Computed values

## Cs2NiAs2 (space group Cmcm)
PBE results
net magnetic moment μ: 0.00 μ_B/atom

## In5AlN3Sb3 (space group Pm)
PET-OMAD-S (machine-learned potential) results
softest optical mode frequency at q = 0 (negative if unstable): -26.41 cm^-1

## ceria (CeO2) (space group Fm-3m)
LDA results
average volume per atom: 12.9 A^3/atom
experiment: volume 13.18 Å³/atom (298 K, diffraction)

## InAl2P3 (space group Imm2)
PBE results
Hill shear modulus: 41.18 GPa
aggregate Young's modulus Y (VRH): 104.4 GPa

## Zn2SeTe (space group P3m1)
HSE06@PBE results
computed energy gap: 1.46 eV
experiment: ZnSe0.5Te0.5 (alloy, F-43m): band gap 2.12 eV

## Hf2PtNiSi2 (space group P21/m), keeping the Ti2PtNiSi2 lattice
PBEsol results
density of states N(E) averaged over approximately EF ± 0.4 eV: 0.316 states/eV per atom

## Pb2CGe (space group P3m1)
r2SCAN+D3(BJ) results
remark: doubtful
density of states N(E) averaged over approximately EF ± 0.2 eV: 0.270 states/eV per atom
average Fermi velocity: 3.978 10⁵ m/s

## Pb3SnTi2O9 (space group Cmm2)
PBE+U results
computed minimum direct energy gap: 2.128 eV

## rock-salt ZrN, under uniaxial strain of +3% in the [111] direction, other dimensions fixed
rSCAN results
computed energy gap: 0.00 eV
experiment: unstrained ZrN (NaCl type, Fm-3m): band gap 0 eV (a metal, no gap)

## NbRuMo2 (space group Fm-3m)
PBEsol results
enthalpy of formation: 0.08 eV/atom

## Sc6InAlN8 (space group Pmmm), -1.5% uniaxial strain along [100]
PBE results
direction-averaged hole mass mh (harmonic mean): 0.327 m0
energy difference ΔE with respect to the unstrained lattice: 3.062 meV atom⁻¹
applied uniaxial stress (σ > 0 for tension): -5.656 GPa

## θ-Al2O3
vdW-DF2 results
computed minimum direct energy gap: 4.610 eV
experiment: Al2O3 (R-3c): band gap 8.8 eV

## ZnO (space group F-43m)
PW91 results
bulk modulus: 129 GPa
experiment: ZnO (hexagonal, P63mc): bulk modulus 143 GPa (polycrystal, 293 K)

## V3Fe3Co2 (space group P-4m2), -0.5% biaxial strain in the (001) plane
r2SCAN results
remark: doubtful
density of states N(E) averaged over approximately EF ± 0.2 eV: 0.387 states/eV per atom
electron spin polarization in an energy window around EF: 39.35 %
largest single-site spin moment (m_max): 2.761 Bohr magnetons

## MgIn2S2Se2 (space group C2)
PET-OMat-S (machine-learned potential) results
enthalpy of formation: -0.78 eV/atom

## ordered Ge0.5Sn0.5AlO3 (space group R3)
MACE-MPA-0 (machine-learned potential) results
enthalpy of formation: -2.18 eV/atom

## BaCaTi2O6 (space group Cm)
HSE06 results
computed energy gap: 3.52 eV

## TeO2Se (space group P4/mmm)
SCAN results
computed energy gap: 0.00 eV

## ordered NbAs0.5P0.5 (space group Imm2), (001) in-plane biaxial strain of +1%
TPSS results
remark: doubtful
density of states N(E) averaged over approximately EF ± 0.2 eV: 0.176 states/eV per atom

## ordered CsPbBr1.5I1.5 (space group Cmmm), (010) in-plane biaxial strain of +0.75%
SevenNet-0 (machine-learned potential) results
average volume per atom: 48.6 A^3/atom

## ZnTe, (001) in-plane biaxial strain of -1.2%
PBE0 results
computed minimum direct energy gap: 2.566 eV
experiment: unstrained ZnTe (F-43m): band gap 2.26 eV (298 K)

## Cs2PbO3 (space group Cmcm), (001) in-plane biaxial strain of +2%
PBEsol results
computed energy gap: 1.54 eV

## AuSn8Sb (space group C222), (001) in-plane biaxial strain of -2.4%
PET-OMAD-S (machine-learned potential) results
average volume per atom: 26.2 A^3/atom

## PbCdSSe (space group P3m1)
r2SCAN results
average volume per atom: 25.0 A^3/atom